First-principles data

tetragonal hafnium orthosilicate (I4₁/amd, no. 141) | r²SCAN | net magnetization: 0.00 μB per atom
TaNbTe4 (P1) | r2SCAN+D4 | net magnetization: 0.00 μB per atom
rhombohedral Zr₁₈B (R3̄m, no. 166) | r²SCAN | net magnetization: 0.00 μB per atom
tetragonal Ni₃Ta₂ (P4/nmm, no. 129) | r²SCAN | net magnetization: 0.00 μB per atom
monoclinic MgSi (P2₁/m, no. 11) | r²SCAN | net magnetization: 0.00 μB per atom
rhombohedral K₇Cs₂ (R3̄m, no. 166) | r²SCAN | net magnetization: 0.00 μB per atom
rhombohedral In₁₆Sc₁₅LaO₄₈ (R3, no. 146) | r2SCANh | net magnetization: 0.00 μB per atom
orthorhombic TaSb₃O₇ (C222₁, no. 20) | r²SCAN | net magnetization: 0.00 μB per atom
monoclinic VMn₂O₅ (C2/c, no. 15) | HSE | net magnetization: 0.12 μB per atom
NaSn2S3 (Immm) | r2SCAN+rVV10 | net magnetization: 0.00 μB per atom
Hf₂Ho₂O₇ pyrochlore | r²SCAN (remark: 4f moments left out) | net magnetization: 0.00 μB per atom
orthorhombic Ag₂K₂GeSe₄ (Fddd, no. 70) | r2SCAN+rVV10 | net magnetization: 0.00 μB per atom
GdMgCu4 (F-43m) | r²SCAN | net magnetization: 0.00 μB per atom
CaAl2Si2-type Mg₂BaAs₂ | r²SCAN | net magnetization: 0.00 μB per atom
rhombohedral MgAgF₃ (R3̄c, no. 167) | r2SCAN+rVV10 | net magnetization: 0.00 μB per atom
Ni6AlSi (P4/mmm) | OFR2 | net magnetization: 0.14 μB per atom
trigonal ordered Zr₀.₇₅Ti₀.₂₅As (P3m1, no. 156) | r²SCAN | net magnetization: 0.00 μB per atom
Cu3SbSe3 (Pnma) | r2SCANh | net magnetization: 0.00 μB per atom
tetragonal SnHfSe (P4/nmm, no. 129) | r²SCAN | net magnetization: 0.00 μB per atom
hexagonal Nb₄FeSe₈ (P6₃/mmc, no. 194) | r²SCAN | net magnetization: 0.25 μB per atom
Cr47C48P (P-62m) | GGA-PBEsol | net magnetization: 0.00 μB per atom
cubic SnMn₃ (Pm3̄m, no. 221) | r²SCAN | net magnetization: 1.06 μB per atom
orthorhombic Naples yellow (Ima2, no. 46) | r²SCAN | net magnetization: 0.00 μB per atom
monoclinic ZrIn₂Se₃ (P2₁/m, no. 11) | r2SCAN+rVV10 | net magnetization: 0.00 μB per atom
HfTi3P2 (I4mm) | r²SCAN | net magnetization: 0.00 μB per atom
orthorhombic AlY₂Si₂ (Immm, no. 71) | GGA-PBEsol | net magnetization: 0.00 μB per atom
monoclinic Zn₃Ni₃As₄O₁₆ (P2₁/c, no. 14) | r2SCAN+U | net magnetization: 0.00 μB per atom
Sr3Co2O6 (R-3c) | r²SCAN (remark: the magnetic order is undecided) | net magnetization: 0.00 μB per atom [measured: saturation moment per atom 0.4091 μB (powder, in a saturating field, SQUID magnetometry)]
tetragonal BiY₂ (I4/mmm, no. 139) | r²SCAN | net magnetization: 0.42 μB per atom
Li4GaTiSi2O8(PO4) (Cc) | r²SCAN | net magnetization: 0.00 μB per atom
rhombohedral HfCaAs₂ (R3̄m, no. 166) | r²SCAN | net magnetization: 0.00 μB per atom
Cd5Te4S (R3m) | r2SCAN+rVV10 | net magnetization: 0.00 μB per atom